First-principles data

formula  symmetry  system  method  remark  volume [Å³ per atom]  experiment
MnP-type NiSi  Pnma  at 12 GPa  SevenNet-l3i5 (machine-learned potential)  -  12  NiSi (Pnma) at ambient pressure: volume 12.15 Å³/atom (diffraction)
zinc-blende CuCl  F-43m  +1.5% biaxial strain in the (110) plane  PBE+D3(BJ)  -  19  unstrained CuCl (F-43m): volume 19.90 Å³/atom (diffraction)
SnGeGaSb3Te8  Pm  -  PBE+D3(BJ)  -  29  -
Fe2Co2PtNi7  Pmm2  +4.5% (001) biaxial strain  DFT-PBE  -  12  -
VMoSe5  Pm  at 2.5 GPa  DFT-PBE  doubtful: the cells may differ in a second way, such as a distortion that only some of them made, so their differences needn't come from the stated change  22  -
ordered In0.75Ga0.25N  Cm  -  MACE-MPA-0 (machine-learned potential)  -  15  -
LaCr4Al8  I4/mmm  -  DFT-PBE  -  16  -
YSc2InN4  P1  -  DFT-PBEsol  -  12  -